compound, symmetry, case, functional, average volume per atom [Å^3/atom], experiment
Ga5N4P, "I-4m2, #119", biaxially strained by -0.5% in the (001) plane, DFT (r2SCAN), 12.9, -
ZrTa2W8, C2/m, -, PET-MAD-S 1.6 (machine-learned potential), 16.7, -
Te3P4, R-3m, -, r2SCAN+D3(BJ), 22.3, -
Cr2Ir2CoNi, "Pm, #6", -, DFT (r2SCAN), 11.9, -
Ti3Pd5, "P4/mmm, #123", -, hybrid DFT (HSE06), 15.3, -
zinc fluorozirconate (ZnZrF6), "P-31c, #163", -, SevenNet-0 (machine-learned potential), 15.1, -
zinc telluride (ZnTe), "P6_3/mmc, #194", initial structure: P63/mmc, PET-MAD-S 1.6 (machine-learned potential), 29.4, ZnTe (F-43m): volume = 28.22 Å³/atom (diffraction)
FeMn3Ni3, "R3m, #160", -0.8% axial strain in the [0001] direction, DFT (PBEsol), 10.2, -
ruthenium(VIII) oxide (RuO4), "C2/c, #15", -, rev-vdW-DF2, 15.3, -
CaLaGaSn, "Amm2, #38", -, hybrid DFT (HSE06), 29.5, -
Ga4Al3P3Sb4, R3m, -0.8% biaxial strain in the (0001) plane, DFT (r2SCAN), 24.9, -
Sc3Cu2Li, "P4/mmm, #123", -, DFT (LDA), 17.2, -
NiCo4Ga3, "P4/mmm, #123", -, PET-OMat-S (machine-learned potential), 11.7, -
coesite (silicon dioxide), -, biaxially strained by -1.6% in the (010) plane, PET-MAD-S 1.6 (machine-learned potential), 11.2, unstrained SiO2 (C2/c): volume = 11.45 Å³/atom (diffraction)
RuNi5Cu2, "P-6m2, #187", -, SOGGA, 11.1, -
Co5CuAl6, "Cmmm, #65", -, SevenNet-0 (machine-learned potential), 11.9, -